delta-Al3Pd2, Mg substitutional on Al (MgAl) (6-fold site), 1 in every 27 substituted by vdW-DF-cx => density of states within about 0.4 eV of the Fermi energy 0.246 states/eV per atom
Al3Ga3P5As in P2, No. 3, Ge substitutional on Al (GeAl) (next to 1 As and 3 P), 1 in every 6 substituted by r²SCAN => ΔE_sub 2.2 eV
PtY2Te, (11-20) thin film, ≈10-Å-thick layer with the outermost Pt substituted by Sn, indices in the ordered crystal's lattice basis by r²SCAN => density of states within about 0.2 eV of the Fermi energy 0.728 states/eV per atom
ZnHg2Te3 (11-20) in P3m1, No. 156, film thickness 4.5 Å by HSE06 (remark: doubtful: it includes the strain energy of another functional's geometry) => surface energy σ 0.1 J/m²
imiterite (HgAg2S2) by HSE06 => average volume per atom 21 Å³/atom [experiment: volume = 20.34 Å³/atom (diffraction)]
FeCoNi3 in I4mm, (100) surface, 6.1 Å film by EAM (force field) => surface energy σ 2.0 J/m²
AlRu4Nb2Ti in R-3m, No. 166, neutral antisite Ru on the Al sublattice (RuAl), simulation box of 32 atoms by MS0 => density of states within about 0.4 eV of the Fermi energy 0.387 states/eV per atom
Sn2Ta in P3_212, No. 153 by BEEF-vdW => density of states within about 0.4 eV of the Fermi energy 0.434 states/eV per atom
AlPt6Zr in P4/mmm, No. 123, neutral antisite Pt on the Zr sublattice (PtZr), simulation box of 32 atoms by GGA-PBEsol => density of states within about 0.4 eV of the Fermi energy 0.673 states/eV per atom
SnSrF6 (001) in Fm-3m, No. 225, film thickness 4.4 Å by HSE06 => calculated bandgap 7.7 eV
MnCr2TiO8 in Cm, No. 8 by GGA-PBEsol => longitudinal sound speed in the polycrystalline material 8.376 km/s, transverse sound velocity vt of the polycrystalline aggregate 4.178 km/s, Debye temperature derived from elastic moduli 628.0 K
GaNi2Pt in I-4m2, No. 119, neutral antisite Pt on the Ni sublattice (PtNi) (site 2 of 2), simulation box of 32 atoms by GGA-PBEsol => density of states within about 0.4 eV of the Fermi energy 1.142 states/eV per atom
AlZn2CaSi (100) in Imm2, No. 44, film thickness 12.0 Å by r²SCAN => density of states within about 0.2 eV of the Fermi energy 0.332 states/eV per atom
Sc2SiGeO7 in P2_1, No. 4 by HSE06 (remark: doubtful: it includes the strain energy of another functional's geometry) => ΔH_mix relative to Sc2Si2O7 (P21/c) and Sc2Ge2O7 (P21/c) 5.000 meV atom⁻¹
LiInS2 in Pna21, (100) surface, 13.8 Å film by r²SCAN => ionization potential (IP) 6.2 eV
YBaB12 in P4/mmm, No. 123 by r2SCAN+rVV10 => density of states within about 0.4 eV of the Fermi energy 0.067 states/eV per atom